In experiments on FePt2Cu (tulameenite, P4/mmm), the density is 14.9 g/cm³. r2SCAN gives FePt2Cu [No. 65] a density of 15.44 g/cm³, a cohesive energy of 5.25 eV/atom and a states at Fermi level of 0.621 per eV per atom.
Measurements on Cs2O (R-3m) find a formation enthalpy of -82.1 kcal/mol, or -1.19 eV/atom (298 K). PBE gives Cs2O [No. 166] a formation energy of -0.98 eV per atom.
Measurements on PbCl2 (Pnma) find a formation enthalpy of -359 kJ/mol (standard enthalpy quoted from a thermochemical table). r2SCAN predicts that PbCl2 [No. 136] has a formation energy of -1.35 eV per atom.
Measurements on GdAg (Pm-3m) find a volume of 24.51 Å³/atom (diffraction). r2SCAN predicts that CsCl-type GdAg has a volume of 24.5 Å³ per atom.
r2SCAN fit to orders predicts that LiCuMnS2 [No. 43] (transition: Néel) has a Curie-Weiss temperature by the fit to orders of -543 K, a magnon bandwidth by the fit to orders of 54 meV and a magnon speed by the fit to orders of 21.3 km/s.
In the lab, CsInSn2Se6 (trigonal) shows a density of 5.02 g/cm³ (X-ray density). r2SCAN predicts that CsInSn2Se6 [No. 1] has a density of 4.77 g/cm³, an energy above competing phases of -20 meV/atom and a cohesive energy of 3.22 eV/atom.
LDA predicts that LiMn3Co3P4 [P-6m2] has a density of 6.58 g/cm³ and a states at Fermi level of 0.62 per eV per atom.
PBEsol gives Mg2Ni4GeO8 [No. 139] a density of 5.66 g/cm³.
r2SCAN gives CaRe2O7 [No. 36] a largest atomic moment of 0.22 μB, a magnetisation of 0.00 T and a lead of parallel spins over the best other order of -32 meV per magnetic atom.
HSE06 predicts that MgBe2Se3 [No. 36] has a calculated band gap of 4.37 eV.
r2SCAN+U gives CoRuF6 [No. 148] a volume of 12.5 Å³ per atom.
PBE gives Ta3W5Ni2 [No. 99] a formation energy of -0.15 eV per atom.
PBEsol, harmonic predicts that Li3Mg3Cu [No. 160] has a lowest optical phonon at Γ (negative if imaginary) by PBEsol of 88 cm⁻¹, a highest phonon at Γ without the LO shift by PBEsol of 352 cm⁻¹, a lowest phonon among the waves that double the cell (negative if imaginary) by PBEsol of 48 cm⁻¹, a most imaginary phonon (negative, or 0 if there is none) by PBEsol of 0 cm⁻¹, a top of the phonon spectrum by PBEsol of 365 cm⁻¹ and a mean phonon frequency by PBEsol of 211 cm⁻¹.
HSE06 gives V14Se3S25 [No. 143] a calculated least direct gap of 0.94 eV.
r2SCAN+U predicts that Cs2VF4 [No. 139] has a magnetic moment of 0.00 μB per atom.
PBE gives AgBiMn2O6 [No. 74] a magnetic moment of 0.00 μB per atom.